Simulation summary

1. CaZrO3 (calcium zirconium oxide) (space group R-3): GGA-PBEsol mean atomic volume 13.4 Å³ per atom [measured: CaZrO3 (Pm-3m): volume = 12.99 Å³/atom (diffraction)]
2. GaSbSe4 (space group P-42c): HSE06+D3 mean atomic volume 32.4 Å³ per atom
3. NaAuC2 (sodium gold carbide) (space group C2/m): GGA-PBEsol mean atomic volume 17.9 Å³ per atom
4. GaBP2 (space group P3m1), +1.5% biaxial strain in the (0001) plane: LDA mean atomic volume 15.7 Å³ per atom
5. Li3SO4F (space group P-43m): r²SCAN mean atomic volume 10.1 Å³ per atom
6. Al2GaInP2Sb2 (space group P2): r²SCAN mean atomic volume 25.9 Å³ per atom
7. KRb3Pd2H4 (space group Amm2), -0.8% uniaxial strain along [010]: r²SCAN mean atomic volume 22.8 Å³ per atom
8. Cu3Si (tricopper silicide) (space group Cmmm): r2SCAN+SOC mean atomic volume 11.7 Å³ per atom
9. Ti3W intermetallic (space group Amm2): r²SCAN mean atomic volume 16.6 Å³ per atom
10. Co3CdN (space group Pm-3m): PET-OMat-S (machine-learned potential) mean atomic volume 11.4 Å³ per atom [measured: volume = 11.34 Å³/atom (diffraction)]
11. post-perovskite magnesium metagermanate, -2% biaxial strain parallel to (010): PET-MAD-S 1.6+D3(BJ) (machine-learned potential) mean atomic volume 8.7 Å³ per atom [measured: unstrained MgGeO3 (C2/c): volume = 10.88 Å³/atom (293 K, diffraction)]
12. MoTi2GeSi5 (space group C2): r²SCAN mean atomic volume 14.0 Å³ per atom